## TiMoVN₃ in Imm2, no. 44, 6 GPa
DFT (PBEsol) results
density of electronic states g(E) within roughly 0.2 eV on either side of the Fermi level: 0.620 states/eV per atom

## beta-V₂N in P-31m, no. 162
PW91 results
density of electronic states g(E) within roughly 0.2 eV on either side of the Fermi level: 0.537 states/eV per atom

## Cu₄S₃Se in P3m1, no. 156, 3 GPa
DFT (PBEsol) results
density of electronic states g(E) within roughly 0.2 eV on either side of the Fermi level: 0.696 states/eV per atom

## ZrMoN₂ in R-3m, no. 166
LAK results
density of electronic states g(E) within roughly 0.2 eV on either side of the Fermi level: 0.524 states/eV per atom

## NiPt in Pm-3m, no. 221
DFT (PBE) results
density of electronic states g(E) within roughly 0.2 eV on either side of the Fermi level: 1.610 states/eV per atom

## IrMoO5 in Amm2, +1.2% biaxial strain in the (001) plane
DFT (PBEsol) results
density of electronic states g(E) within roughly 0.2 eV on either side of the Fermi level: 0.287 states/eV per atom
strain energy: 6.061 meV atom⁻¹
average in-plane stress (tensile positive): 6.452 GPa

## Ta₂Se₅ in Cmmm, no. 65
DFT (PBE) results
density of electronic states g(E) within roughly 0.2 eV on either side of the Fermi level: 0.592 states/eV per atom

## TaSbS5 in I4mm
DFT (PBE) results
density of electronic states g(E) within roughly 0.2 eV on either side of the Fermi level: 0.453 states/eV per atom

## rock-salt VC
AM05 results
density of electronic states g(E) within roughly 0.2 eV on either side of the Fermi level: 0.537 states/eV per atom
Fermi velocity averaged over the Fermi surface: 4.878 10⁵ m/s
Voigt–Reuss–Hill shear modulus: 224.7 GPa
Hill-averaged Young's modulus: 548.4 GPa
second-order elastic constant C11: 696.1 GPa
second-order elastic constant C12: 141.8 GPa
measured: shear modulus 157 GPa (298 K), Young's modulus 430 GPa (polycrystal, ultrasonic)

## eta-AuSn₄ in Ccce, no. 68
r2SCAN meta-GGA results
density of electronic states g(E) within roughly 0.2 eV on either side of the Fermi level: 0.404 states/eV per atom

## TaSi₂ in I4/mmm, no. 139
DFT (PBEsol) results
density of electronic states g(E) within roughly 0.2 eV on either side of the Fermi level: 0.281 states/eV per atom
Fermi velocity averaged over the Fermi surface: 7.576 10⁵ m/s

## IrPtGe₂ in Pmn2₁, no. 31, 6 GPa
DFT (PBEsol) results
density of electronic states g(E) within roughly 0.2 eV on either side of the Fermi level: 0.145 states/eV per atom

## Co2HfGa2 in I4/mmm, +2% uniaxial strain along [001]
DFT (PBE) results
density of electronic states g(E) within roughly 0.2 eV on either side of the Fermi level: 0.586 states/eV per atom

## MoVS₃Te in P3m1, no. 156, +2.4% isotropic strain within the (0001) plane
DFT-LDA results
remark: doubtful: the average over energy may be far from the value at the Fermi level itself, and can even change the other way
density of electronic states g(E) within roughly 0.2 eV on either side of the Fermi level: 0.530 states/eV per atom
spin polarisation in the vicinity of the Fermi level: -27.25 %

## SiPdGe in P4/nmm, no. 129
r2SCAN meta-GGA results
density of electronic states g(E) within roughly 0.2 eV on either side of the Fermi level: 0.557 states/eV per atom

## Co₄AgCu₃ in I4/mmm, no. 139
DFT (PBE) results
density of electronic states g(E) within roughly 0.2 eV on either side of the Fermi level: 0.997 states/eV per atom
spin polarisation in the vicinity of the Fermi level: -71.34 %
largest local magnetic moment (spin contribution): 1.802 μ_B

## BaCuGaP2 in I-4m2
DFT (PBEsol) results
remark: doubtful
density of electronic states g(E) within roughly 0.2 eV on either side of the Fermi level: 0.113 states/eV per atom

## Ca₂N in R-3m, no. 166, 3 GPa
DFT (PBE) results
density of electronic states g(E) within roughly 0.2 eV on either side of the Fermi level: 0.321 states/eV per atom
Fermi velocity averaged over the Fermi surface: 4.309 10⁵ m/s
intraband plasma frequency ω_p (isotropic average): 2.662 eV
Drude ħω_p (ab-plane component): 3.171 eV
intraband plasma energy for polarisation parallel to the c axis: 1.076 eV
mean ρ_0 × λ over crystal directions: 30.15 10⁻¹⁶ Ω m²
measured: Ca2N (R-3m) at ambient pressure: plasma energy 2.78 eV (Drude-Lorentz fit to reflectivity)

## Co₃Ag in Pmmm, no. 47
DFT (PBE) results
density of electronic states g(E) within roughly 0.2 eV on either side of the Fermi level: 1.089 states/eV per atom
Fermi velocity averaged over the Fermi surface: 2.780 10⁵ m/s
spin polarisation in the vicinity of the Fermi level: -71.49 %
largest local magnetic moment (spin contribution): 1.712 μ_B

## Hf2VSe6, sheet, -0.5% biaxial strain in its plane
WC results
density of electronic states g(E) within roughly 0.2 eV on either side of the Fermi level: 0.524 states/eV per atom
spin polarisation in the vicinity of the Fermi level: 83.32 %
largest local magnetic moment (spin contribution): 1.201 μ_B

## nickeline (NiAs) in P63/mmc, at 2.5 GPa
DFT (PBEsol) results
density of electronic states g(E) within roughly 0.2 eV on either side of the Fermi level: 0.572 states/eV per atom
Fermi velocity averaged over the Fermi surface: 5.325 10⁵ m/s

## Nb₂AsP in Imm2, no. 44, +1.6% (001) biaxial strain, out-of-plane dimension fixed
vdW-DF-C09 results
remark: doubtful
density of electronic states g(E) within roughly 0.2 eV on either side of the Fermi level: 0.188 states/eV per atom
Fermi velocity averaged over the Fermi surface: 3.029 10⁵ m/s

## TaWS₂Se₂ in P3m1, no. 156, -1.5% isotropic strain within the (0001) plane
r²SCAN+rVV10 results
remark: doubtful: the average over energy may be far from the value at the Fermi level itself, and can even change the other way
density of electronic states g(E) within roughly 0.2 eV on either side of the Fermi level: 0.413 states/eV per atom

## TaMoS₄, two-dimensional crystal
DFT (PBE) results
density of electronic states g(E) within roughly 0.2 eV on either side of the Fermi level: 0.444 states/eV per atom

## Pd₂Si in P6₃/mmc, no. 194, 10 GPa
LDA+SOC results
density of electronic states g(E) within roughly 0.2 eV on either side of the Fermi level: 0.447 states/eV per atom

## ZnSnAsSb in R3m, no. 160, -2% [1-100] uniaxial strain
r²SCAN+SOC results
density of electronic states g(E) within roughly 0.2 eV on either side of the Fermi level: 0.032 states/eV per atom

## Fe₂Co in Fmmm, no. 69
LDA (VWN) results
density of electronic states g(E) within roughly 0.2 eV on either side of the Fermi level: 0.960 states/eV per atom
Fermi velocity averaged over the Fermi surface: 3.172 10⁵ m/s
spin polarisation in the vicinity of the Fermi level: -29.65 %
largest local magnetic moment (spin contribution): 2.431 μ_B

## CuGa2 in Amm2, at 1.5 GPa
DFT (PBEsol) results
remark: doubtful
density of electronic states g(E) within roughly 0.2 eV on either side of the Fermi level: 0.318 states/eV per atom

## Mn₃NiN in Pm-3m, no. 221
LDA (VWN) results
density of electronic states g(E) within roughly 0.2 eV on either side of the Fermi level: 1.330 states/eV per atom
largest local magnetic moment (spin contribution): 0.000 μ_B

## TiWCO in R3m
WC results
density of electronic states g(E) within roughly 0.2 eV on either side of the Fermi level: 0.243 states/eV per atom
Fermi velocity averaged over the Fermi surface: 6.176 10⁵ m/s

## alpha-AuO₂F₆, +4.5% isotropic strain within the (001) plane
r²SCAN+D3(BJ) results
remark: doubtful: the average over energy may be far from the value at the Fermi level itself, and can even change the other way
density of electronic states g(E) within roughly 0.2 eV on either side of the Fermi level: 0.712 states/eV per atom

## Cu in Fm-3m
DFT (PBEsol) results
density of electronic states g(E) within roughly 0.2 eV on either side of the Fermi level: 0.299 states/eV per atom
Fermi velocity averaged over the Fermi surface: 10.91 10⁵ m/s